Simulation summary

Calculations on Y4As2Se3 (Immm) with r2SCAN+rVV10 yield a crystallographic density Dx of 5.10 g/cc, a cohesive energy per atom of 5.53 eV atom⁻¹ and a density of states at the Fermi level of 0.024 per eV per atom.

With r2SCAN+U, we obtain for CoNbO4 (I41md) a compression modulus of 237 GPa.

With r2SCAN+U, we obtain for Cu2SiO4 (I-42d) a ΔEf of -1.7 eV atom⁻¹.

Calculations on Sr4O6S2 (P-1) with r2SCAN meta-GGA yield a crystallographic density Dx of 4.08 g/cc, a ΔE vs. competing phases of 67 meV/atom and a cohesive energy per atom of 5.06 eV atom⁻¹.

With r2SCAN meta-GGA, we obtain for Pd5CoTe4 (C2) a computed Eg of 0.0 eV.

Calculations on InMnZn2CuO5 (R3m) with r2SCAN+U yield a volume per atom of 13 Å³/atom.

Calculations on WVCoN4 (Ima2) with r2SCAN meta-GGA yield a maximum magnetic moment on an individual atom of 2.08 Bohr magnetons, a μ_0M_s of 0.02 T and a magnitude of the spin polarisation of the Fermi-level density of states of 45 %.

Calculations on YSr2F7 (I4) with r2SCAN meta-GGA yield a crystallographic density Dx of 4.75 g/cc, a ΔE vs. competing phases of -1 meV/atom and a cohesive energy per atom of 5.75 eV atom⁻¹.

Calculations on the (101) surface of MgTi5Cr6Ge6 (Amm2) with r2SCAN meta-GGA yield a surface formation energy of 1.6 J m⁻².

With rev-vdW-DF2, we obtain for Ge2Te3 (C2/c) a ΔEf of 0.0 eV atom⁻¹.

Calculations on TaMo2O6 (Pna21) with r2SCAN+U yield a shear modulus G of 77 GPa and a tensile modulus of 206 GPa.

With r2SCAN meta-GGA, we obtain for Mo9Ge (P4/m) a magnetic moment per atom of 0.0 μB/atom.

Calculations on VLi2N2 (P4_2/nmc) with r2SCAN meta-GGA (remark: the magnetic order is undecided) yield a maximum magnetic moment on an individual atom of 0.81 Bohr magnetons, a μ_0M_s of 0.00 T, a magnitude of the spin polarisation of the Fermi-level density of states of 0.00 % and an E(lowest non-FM order) − E(FM) of -1 meV per magnetic atom.

Calculations on a Co3Mn2CrB3(100) slab (Pmma) with r2SCAN meta-GGA yield a surface formation energy of 2.8 J m⁻².

With r2SCAN meta-GGA, we obtain for Nd2Tb4O10 (C2/m) a volume per atom of 14 Å³/atom.

Calculations on HfYLaSe5 (P4/nmm) with r2SCAN+rVV10 yield a magnetic moment per atom of 0.0 μB/atom.

With r2SCAN+rVV10, we obtain for zirconium dicarbonate (Zr(CO3)2) (P2_1/c) a computed Eg of 3.7 eV.

With r2SCAN+rVV10, we obtain for AlCu5O3S (Cmc2_1) (no spin) a volume per atom of 13 Å³/atom.

With r2SCAN meta-GGA, we obtain for diplatinum trioxide (Pt2O3) (Cmc2_1) a crystallographic density Dx of 12.88 g/cc, a ΔE vs. competing phases of 59 meV/atom, a cohesive energy per atom of 4.51 eV atom⁻¹ and a density of states at the Fermi level of 0.11 per eV per atom.

With r2SCAN+rVV10, we obtain for Bi2Mg8Te5 (C2) a compression modulus of 36 GPa.

As measured, FeSi (P213) has a bulk modulus of 184.7 GPa (B20, powder, 300 K, X-ray diffraction in diamond anvil cell). With r2SCAN meta-GGA, we obtain for ε-iron monosilicide (P2_13) a compression modulus of 197 GPa.

With r2SCAN+rVV10, we obtain for CrPt3CuS5 (P-1) (remark: the magnetic order is undecided) a magnetic moment per atom of 0.0 μB/atom.

Calculations on BaPd3Si5 (P213) with r2SCAN meta-GGA yield a magnetic moment per atom of 0.0 μB/atom.

With r2SCAN meta-GGA, we obtain for WBaO3 (Pm-3m) a computed Eg of 0.0 eV.